Computed values

Calculations on trigonal MgCd7SSe7 (P3m1, trigonal) with r²SCAN yield a computed direct band gap of 1.235 eV. With GW (G₀W₀@PBE), we obtain for fluorite-type strontium chloride (Fm-3m, cubic) (-3% biaxial strain in the (001) plane) a computed direct band gap of 7.820 eV. Measurements on unstrained SrCl2 (Fm-3m) find a band gap of 7.5 eV (Cl K and L2). Calculations on tetragonal Mg2CdZnO4 (P4mm, tetragonal) (-1.5% biaxial strain in the (001) plane) with B3LYP yield a computed direct band gap of 3.758 eV. With HSE06+D3, we obtain for Hg2Br3I (Cm) a computed direct band gap of 3.103 eV. With optB88-vdW, we obtain for CsLaTe2 (R-3m) a computed direct band gap of 1.985 eV. With RS-DDH, we obtain for LuSeF (P4/nmm) a computed direct band gap of 2.146 eV. Calculations on RbIn4I5 (I4/m) with r²SCAN yield a computed direct band gap of 2.017 eV. Calculations on monoclinic Cs5K3S2Se2 (Cm, monoclinic) (+2.4% uniaxial strain along [100]) with DD-RSH-CAM yield a computed direct band gap of 4.066 eV.